Q: What does PET-OMAD-S (machine-learned potential) give for defect chalcopyrite HgIn2Se4?
A: The E_form is -0.44 eV per atom.

Q: What does Stillinger-Weber (force field) give for Cd6S4SeTe (space group P3m1, trigonal) (remark: without LO-TO splitting)?
A: The highest phonon wavenumber at q = 0 (without LO–TO splitting) is 369 cm⁻¹.

Task: estimate the PBE result for ordered Mg0.5Zn0.5SiO3 (space group C2/c, monoclinic) (remark: doubtful).
Answer: direction-averaged hole mass m_h (harmonic mean) 5.834 m_e

Q: What does PBE give for alpha-GaPO4 (space group P3121) (remark: without LO-TO splitting)?
A: The highest phonon wavenumber at q = 0 (without LO–TO splitting) is 1133 cm⁻¹.

Q: What does PET-OMAD-S (machine-learned potential) give for Ta2V2C3Si (space group R3m, rhombohedral)?
A: The lowest Γ-point phonon frequency excluding acoustic modes (imaginary reported as negative) is 74.86 cm⁻¹.

Q: What does PBEsol give for ordered CdS0.5Te0.5 (space group R-3m, rhombohedral)?
A: The bulk modulus B_0 is 67 GPa.

Q: What does PBEsol give for rock-salt LiH (under biaxial strain of -1% in the (001) plane)?
A: The volumetric mass density is 0.857 g/cm^3, the average nearest-neighbour interatomic distance is 1.967 Å, the shortest bond length from Li to its first coordination sphere is 1.967 Å, the longest center-to-vertex distance in the Li coordination polyhedron is 1.991 Å and the strain along the (001) plane normal is 0.223 %.
In the lab, unstrained LiH (rock-salt, Fm-3m) shows a density of 0.8 g/cm³.

Q: What does PBEsol give for B11 TiAu (space group P4/nmm, tetragonal)?
A: The average DOS within approximately ±0.2 eV of the Fermi level is 0.523 states/eV per atom, the Fermi velocity averaged over the Fermi surface is 4.242 10⁵ m/s, the free-carrier plasma energy averaged over all directions is 4.008 eV, the ħω_p,ab is 4.412 eV, the ω_p ∥ c is 3.041 eV and the ⟨ρλ⟩ (orientational average) is 13.85 10⁻¹⁶ Ω m².

Task: estimate the LDA result for Al2NP (space group P-4m2, tetragonal).
Answer: average DOS within approximately ±0.2 eV of the Fermi level 0.102 states/eV per atom, Voigt–Reuss–Hill shear modulus 60.95 GPa, VRH-averaged elastic modulus E 158.1 GPa, c11 203.5 GPa, c12 83.09 GPa and c13 106.8 GPa

Task: estimate the PBEsol result for TiSiO4 (space group I41md, tetragonal) (under biaxial strain of +1.5% in the (100) plane).
Answer: electron band mass 1.98 m_e

Q: What does PBE give for MgAgP (space group Pnma, orthorhombic)?
A: The bulk modulus B_0 is 78 GPa.

Q: What does r²SCAN+D3(BJ)-ATM give for InTe (space group P63/mmc)?
A: The volume per atom is 36.3 Å³ per atom.
In the lab, InTe (Fm-3m) shows a volume of 29.22 Å³/atom (diffraction).